Computed values

We ran GGA-PBE on InKP2Te7 (space group C2, no. 5) and found that its theoretical energy gap is 0.00 eV.
We ran LDA on LaB6 (space group Pm-3m) (at 6 GPa) (remark: without LO-TO splitting) and found that its highest optical phonon frequency at Γ is 1347 cm⁻¹. Measurements on LaB6 (Pm-3m) at ambient pressure find a highest zone-centre phonon of 1258 cm⁻¹ (single crystal, A1g mode, highest of the Raman-active modes, Raman scattering).
We ran GGA-PBE on BaLiB3S6 (space group Cc, no. 9) ((001) biaxial strain, ε = +1%) and found that its mean atomic volume is 23.4 A^3/atom. In experiments on unstrained BaLiB3S6 (Cc), the volume is 22.00 Å³/atom (diffraction).
When ZrTiSe4 (space group P-4m2) (at 3 GPa) is calculated with GGA-PBEsol, the volumetric strain is -3.201 %.
When GaScO3 (space group R3c, no. 161) (at the lattice parameters of ScAlO3) is calculated with GGA-PBEsol, the elastic modulus C33 is 293.2 GPa, the elastic modulus C44 is 87.62 GPa, the polycrystalline Poisson's ratio ν (Hill average) is 0.352, the longitudinal sound velocity v_l (polycrystalline) is 8.182 km/s, the speed of sound (shear waves, polycrystal) is 3.913 km/s and the Θ_D (elastic) is 613.6 K.
We ran PBEsol+D3 on SiGe3O8 (space group Immm) (-1% biaxial strain in the (001) plane) and found that its strain energy per atom is 4.078 meV/atom and its half-trace of the in-plane stress tensor (compression negative) is -7.367 GPa.
We ran r²SCAN on RuDySi (space group Pnma, no. 62) (at the lattice parameters of DyCoSi) and found that its average DOS within approximately ±0.4 eV of the Fermi level is 0.831 states/eV per atom, its spin polarization around the Fermi energy is -32.92 % and its largest local spin magnetic moment μ_spin is 5.000 Bohr magnetons.
We ran PET-MAD-S 1.6 (machine-learned potential) on Si5GeN8 (space group Pm) (-1.5% biaxial strain in the (001) plane) and found that its strain energy per atom is 6.964 meV/atom and its half-trace of the in-plane stress tensor (compression negative) is -6.987 GPa.
We ran PBE+D3 on ordered In0.75Ga0.25As (space group P-43m, no. 215) (+0.8% uniaxial strain parallel to [111]) and found that its mean atomic volume is 27.5 A^3/atom.
When Cu2NiCo2 (space group R3m, no. 160) ((0001) biaxial strain, ε = -1.5%) is calculated with LDA, the average DOS within approximately ±0.2 eV of the Fermi level is 0.743 states/eV per atom, the spin polarization around the Fermi energy is -53.00 % and the largest local spin magnetic moment μ_spin is 1.635 Bohr magnetons.
When anatase TiO2 (space group I41/amd) (+1.5% biaxial strain in the (100) plane) is calculated with r²SCAN, the harmonic average of the effective mass of holes over crystal directions is 1.506 mₑ, the strain energy per atom is 4.591 meV/atom and the half-trace of the in-plane stress tensor (compression negative) is 4.139 GPa. Measurements on unstrained TiO2 (anatase, I41/amd) find a hole mass of 0.8 m_e.
When CrWTe4 (space group P-6m2, no. 187) ((0001) biaxial strain, ε = +1.2%) is calculated with rev-vdW-DF2, the mean atomic volume is 25.8 A^3/atom.
When RuCoNi2B4 (space group Pm) is calculated with GGA-PBEsol, the average DOS within approximately ±0.2 eV of the Fermi level is 0.403 states/eV per atom.
When 2H-tungsten(IV) sulfide (space group P6_3/mmc, no. 194) is calculated with rVV10, the theoretical energy gap is 0.94 eV. Experimentally, it has a band gap of 1.4 eV (layered van der Waals crystal, 300 K, ionic liquid-gated ambipolar transistor transfer curves).
We ran GGA-PBEsol on SrCaO2 (space group P4/mmm) and found that its elastic modulus C33 is 203.1 GPa, its elastic modulus C44 is 63.42 GPa, its polycrystalline Poisson's ratio ν (Hill average) is 0.231, its longitudinal sound velocity v_l (polycrystalline) is 6.663 km/s, its speed of sound (shear waves, polycrystal) is 3.941 km/s and its Θ_D (elastic) is 523.6 K.
We ran GGA-PBE on Li4Br3Cl (space group Pm-3m) (+3.38% shear strain between [001] and [110]) and found that its average electron effective mass is 0.38 mₑ.